Computed values

DFT-LDA predicts that Ge2Pt [Fm-3m] has a DOS within ~0.4 eV of EF of 0.447 states/eV per atom.
r2SCAN meta-GGA predicts that Bi2Eu2Sr [P-3m1] has a total magnetic moment per atom of 2.80 μB/atom.
PET-OMAD-S (machine-learned potential) predicts that AgAlBrGaS3 [Pm] (superlattice, 2/2 stacking) has a formation energy from the elements of -0.77 eV/atom.
mBEEF gives a sheet of LuOBr (two layers, parallel, Br over Lu) an EA of 3.18 eV.
HSE06 hybrid DFT gives AsBGe2 [I-42d] a crystallographic density Dx of 5.393 g/cm³, a mean nearest-neighbor separation of 2.183 Å, a unit cell dimension a of 5.241 Å, a unit cell dimension c of 10.36 Å and an average distance between Ge and its 2 nearest neighbours of 2.091 Å.
GGA-PBEsol gives BiRu3SbTi2 [R3m] (superlattice, 1/1 stacking) (remark: doubtful: the gap is so narrow that the bands may be inverted) a mh* (harmonic average over directions) of 0.625 mₑ.
HSE06 hybrid DFT gives Co2IrMo4Rh [P4/nmm] (superlattice, 2/2 stacking) a DOS within ~0.4 eV of EF of 0.438 states/eV per atom.
RPA@PBEsol gives Mn2Al4GaGe [P-6m2] (1 + 1 superlattice) (remark: doubtful: it includes the strain energy of another functional's geometry) a formation energy from the elements of -0.14 eV/atom.
rMS-RPBEl gives AlCoMn2Sc2 [C2/m] a total magnetic moment per atom of 0.39 μB/atom.
GGA-PBEsol predicts that AgBr2K [Pmmm] (superlattice, 3/3 stacking) (remark: doubtful) has a mh* (harmonic average over directions) of 1.687 mₑ.
GGA-PBEsol predicts that Fe3NiPd2Pt2 [P4/nmm] (superlattice, 2/2 stacking) has a volume per atom of 13.2 A^3/atom.
rSCAN gives GeScTi [P4/nmm] a formation energy from the elements of -0.80 eV/atom.
PET-MAD-S 1.6 (machine-learned potential) predicts that CdLaSi [I41md] has a volume per atom of 25.2 A^3/atom.
HSE06 hybrid DFT gives hexagonal Gd2O3 a total magnetic moment per atom of 2.80 μB/atom.
HSE06 hybrid DFT predicts that GaPt2Zr [P63/mmc] has a DOS within ~0.4 eV of EF of 0.355 states/eV per atom.
PET-OMat-S (machine-learned potential) gives IrMgZn [Amm2] a volume per atom of 15.1 A^3/atom.
HSE06 hybrid DFT predicts that CaGe2N2Sr [P21/m] (superlattice, 2/2 stacking) has a formation energy from the elements of -0.56 eV/atom.
MEAM (force field) predicts that L10 FeNi [P4/mmm] has a stiffness matrix element C44 of 81.33 GPa, a ν_VRH of 0.326, a polycrystalline longitudinal sound velocity of 5.761 km/s, a transverse elastic wave velocity in the polycrystal of 2.930 km/s and an elastic-constant Debye temperature TD of 432.9 K. As measured, FeNi (alloy, Fm-3m) has a Debye temperature of 419 K (from elastic constants, from low-temperature single-crystal elastic constants).
r2SCAN+D3(BJ) gives GeSe2 [P42/nmc] a volume per atom of 25.6 A^3/atom.
DFT-LDA predicts that As2ScSm [R-3m] has a total magnetic moment per atom of 1.31 μB/atom.
GGA-PBEsol gives AlNi2YZr [Imm2] a volume per atom of 16.9 A^3/atom.
HISS predicts that CuHg2La [Cmcm] has a computed band gap of 0.00 eV.
r2SCAN meta-GGA predicts that FeHf6Se2 [P-62m] has a formation energy from the elements of -0.57 eV/atom.
GGA-PBEsol gives AlGaNp [P6/mmm] (superlattice, 2/2 stacking) a volume per atom of 18.0 A^3/atom.
GGA-PBEsol gives pyrite-type PdSe2 a volume per atom of 19.4 A^3/atom. When PdSe2 (Pbca) is measured, the volume is 21.20 Å³/atom (diffraction).
GAM predicts that In2SnSrZn [I4mm] has a DOS within ~0.4 eV of EF of 0.373 states/eV per atom.
LDA+U gives HgNd [Pm-3m] (remark: doubtful: the run may have ended in a false, metastable or unconverged electronic or spin state) a volume per atom of 27.9 A^3/atom. In experiments on it, the volume is 26.98 Å³/atom (diffraction).
HSE06 hybrid DFT gives AuSrZn [Pnma] a computed band gap of 0.00 eV.
DFT-LDA gives Ag2Al3CuW2 [P4mm] (remark: doubtful: the average over energy may be far from the value at the Fermi level itself, and can even change the other way) a DOS within ~0.4 eV of EF of 0.609 states/eV per atom.
r2SCAN meta-GGA gives NbPtTa [Fmmm] a crystallographic density Dx of 14.71 g/cm³, a mean nearest-neighbor separation of 2.685 Å, a unit cell dimension a of 5.183 Å, a lattice parameter b of 8.968 Å, a unit cell dimension c of 9.110 Å and an average distance between Pt and its 10 nearest neighbours of 2.716 Å.
r2SCAN meta-GGA gives tetragonal BaTiO3 [P4mm] a volume per atom of 12.9 A^3/atom. Experimentally, BaTiO3 (P4mm) has a volume of 12.85 Å³/atom (diffraction).
BLYP gives AuCdTi2 [P21/m] (superlattice, 2/2 stacking) (remark: doubtful: it includes the strain energy of another functional's geometry) a formation energy from the elements of -0.18 eV/atom.